Ag3AuCu2Sn2 (Pm, #6), +3% biaxial strain in the (010) plane by PET-MAD-S 1.6 (machine-learned potential) => energy relative to the unstrained structure 5.618 meV/atom, average in-plane stress (tensile positive) 1.416 GPa
PdIrGe (P4/nmm) by DFT-PBEsol => DOS within ~0.2 eV of EF 0.694 states/eV per atom
rock-salt YS (Fm-3m, #225), at 1 GPa by DFT-PBEsol => a-axis lattice constant 5.441 Å, calculated density 4.989 g/cm3, average nearest-neighbor distance 2.720 Å, minimum distance from S to its nearest neighbors 2.720 Å, longest center-to-vertex distance in the S coordination polyhedron 2.720 Å, volume change -0.932 % [experiment: YS (Fm-3m) at ambient pressure: density 4.95 g/cm³; YS (NaCl structure, Fm-3m) at ambient pressure: a = 5.5 Å]
PbZrO3 (Amm2, #38) by DFT-HSE06 => calculated E_gap 3.70 eV
SrCaHf2O6 (I-42m), -3.6% biaxial strain in the (001) plane, other dimensions held by DFT-r2SCAN => energy relative to the unstrained structure 42.86 meV/atom, average in-plane stress (tensile positive) -15.60 GPa
TiSn3S5Se3 (Pm) by PBE+D3(BJ) => a-axis lattice constant 6.432 Å, b-axis length 3.660 Å, cell parameter along the c axis 11.51 Å, calculated density 4.910 g/cm3, average nearest-neighbor distance 2.561 Å, β (conventional cell) 90.79 degrees
SiPSe3 (P2_1/c, #14) by DFT-PBE => calculated E_gap 1.33 eV
In2GaSb3 (I-4m2, #119) by DFT-PBE (remark: without LO-TO splitting) => ω_max(Γ) 192 cm-1
ZrTi3Si3Ge (Pm, #6), +0.75% biaxial strain in the (010) plane by DFT-PBE => calculated E_gap 0.00 eV
CoNiSi4 (P4/mmm, #123) by DFT-PBEsol => calculated E_gap 0.00 eV
Ti3Cu (Pm-3n, #223), on the lattice of Ti3Au by LDA (VWN) (remark: doubtful: the average over energy may be far from the value at the Fermi level itself, and can even change the other way) => DOS within ~0.2 eV of EF 1.406 states/eV per atom
WNbS3Se, sheet, +0.75% uniaxial strain in its plane, at right angles to a shortest lattice vector by DFT-r2SCAN (remark: doubtful) => work function 6.00 eV
ScAlN2 (P3m1, #156) by DFT-PBEsol => lowest q = 0 optical phonon frequency ν_opt (minus sign if imaginary) 207.1 cm-1, mean high-frequency relative permittivity 5.936, n∞ (orientational average) 2.436, refractive index difference ne − no -0.002
BaPbTiSnO6 (P4_2/mmc, #131) by DFT-PBE (remark: doubtful) => harmonic average of the effective mass of holes over crystal directions 0.984 m_0
SiO2 (Pccn, #56), +1% biaxial strain in the (100) plane by optB88-vdW => calculated E_gap 5.41 eV [experiment: unstrained SiO2 (phase not stated): band gap 9.1 eV (298 K)]
Y3Si6N11 (P4bm) by MACE-MPA-0 (machine-learned potential) => cell volume per atom 12.1 A^3/atom
Sr2SnRuO6 (P4/mmm) by DFT-HSE06 => calculated E_gap 0.00 eV
RuMo (P3m1, #156) by rSCAN => DOS within ~0.2 eV of EF 0.836 states/eV per atom
FeB (Pnma, #62) by PET-OMat-S (machine-learned potential) => cell volume per atom 8.0 A^3/atom [experiment: volume 8.23 Å³/atom (300 K, diffraction)]
BiFeO3 (Pm-3m) by MACE-MPA-0 (machine-learned potential) => ΔE relative to Pnma 198.7 meV/atom
HfO2 (C2/m), -0.8% biaxial strain in the (100) plane by vdW-DF2 => calculated E_gap 4.75 eV [experiment: unstrained HfO2 (phase not stated): band gap 5.65 eV (300 K)]
WZ GaAs by SCAN => cell volume per atom 22.7 A^3/atom [experiment: GaAs (F-43m): volume 22.59 Å³/atom (diffraction)]
Sc2Ni2SnTe (R3m) by DFT (LDA) => calculated minimum direct band gap 0.767 eV
Mg3Zn3S5Se (P3m1, #156), -0.75% uniaxial strain along [11-20] by HSE06@PBE => calculated E_gap 2.85 eV
Mn (Fm-3m, #225), at 6 GPa by rSCAN (remark: doubtful) => DOS within ~0.2 eV of EF 1.356 states/eV per atom, avg. Fermi velocity vF 4.213 10⁵ m/s
In3AlO6 (R32) by HSE06@PBE => calculated minimum direct band gap 3.382 eV
TaS2, two-dimensional structure by DFT-PBEsol => DOS within ~0.2 eV of EF 0.503 states/eV per atom
BeVMn (Ama2, #40) by CHGNet 0.3.0 (machine-learned potential) => cell volume per atom 10.7 A^3/atom
In3Ga3S2Se4 (Cm), -2.25% biaxial strain in the (001) plane by PBE+D3(BJ) => longest center-to-vertex distance in the Se coordination polyhedron 2.622 Å, strain along the (001) plane normal 1.020 %
2H-WSe2, -4.5% biaxial strain in the (0001) plane, other dimensions held by GW (G0W0 from PBE) => calculated E_gap 1.05 eV [experiment: WSe2 (P63/mmc): band gap 1.2 eV (n-type)]
W2AuAl5 (P4/mmm, #123) by DFT-PBE => a-axis lattice constant 3.891 Å, cell parameter along the c axis 8.283 Å, calculated density 9.264 g/cm3, average nearest-neighbor distance 2.751 Å, minimum distance from Al to its nearest neighbors 2.751 Å, longest center-to-vertex distance in the Al coordination polyhedron 2.871 Å
NbSSe, sheet by DFT-PBE (remark: without LO-TO splitting) => ω_max(Γ) 360 cm-1